{"compound": "Fe3Co2Ni", "space_group": "P4/mmm", "system": "biaxially strained by -2.4% in the (001) plane", "method": "AM05", "calculated band gap [eV]": 0.00}
{"compound": "Mo2VReS8", "space_group": "Pmm2", "method": "LDA", "calculated band gap [eV]": 0.00}
{"compound": "PbSnSeTe", "space_group": "P4/mmm", "system": "-1% biaxial strain in the (001) plane", "method": "revTPSS", "calculated band gap [eV]": 0.00}
{"compound": "In2NCl", "system": "2D form", "method": "PW91", "calculated band gap [eV]": 0.89}
{"compound": "NbMoS2Se2", "space_group": "P3m1", "system": "+0.8% biaxial strain in the (0001) plane", "method": "GFN1-xTB (tight binding)", "calculated band gap [eV]": 0.00}
{"compound": "zinc blende carborundum", "system": "biaxially strained by +0.5% in the (111) plane", "method": "RPBE", "calculated band gap [eV]": 1.44, "measured": "unstrained SiC (F-43m): band gap = 2.3 eV"}
{"compound": "Al3PAsSb", "space_group": "Cm", "system": "lattice parameters set to Ga3PAsSb values", "method": "HSEsol", "calculated band gap [eV]": 1.52}
{"compound": "ordered MoS1.5Se0.5", "space_group": "P3m1", "system": "uniaxial [11-20] strain of +1%", "method": "GW (G0W0 from PBE)", "calculated band gap [eV]": 1.11, "measured": "MoS1.5Se0.5 (alloy, P63/mmc): optical gap = 1.79 eV (1 layer, photoluminescence)"}
{"compound": "O3-type sodium thiochromite", "space_group": "R-3m", "system": "-3% biaxial strain parallel to (0001), zero out-of-plane strain", "method": "PBE", "calculated band gap [eV]": 0.70}
{"compound": "Ga2CS", "space_group": "P3m1", "system": "biaxially strained by +1% in the (0001) plane", "method": "HSE06@PBE", "calculated band gap [eV]": 1.83}
{"compound": "CuAu-ordered Ga0.5Al0.5N", "method": "r²SCAN", "calculated band gap [eV]": 3.36}
{"compound": "ordered BeTe0.25Se0.75", "space_group": "P-43m", "method": "PBE", "calculated band gap [eV]": 2.08}
{"compound": "IrFe", "space_group": "R-3m", "method": "r²SCAN", "calculated band gap [eV]": 0.00}
{"compound": "SrPbF4", "space_group": "P4/mmm", "system": "lattice parameters set to SrCaF4 values", "method": "HSE06", "calculated band gap [eV]": 5.41}
{"compound": "In4GaP5", "space_group": "Imm2", "system": "-1.5% uniaxial strain along [001]", "method": "PBE", "calculated band gap [eV]": 0.50, "measured": "unstrained Ga0.2In0.8P (alloy, F-43m): band gap = 1.54 eV (single crystal, 300 K, direct, absorption)"}
{"compound": "K3ClBr2", "space_group": "P-6m2", "system": "lattice parameters set to Tl3ClBr2 values", "method": "HSE06@PBE", "calculated band gap [eV]": 5.55}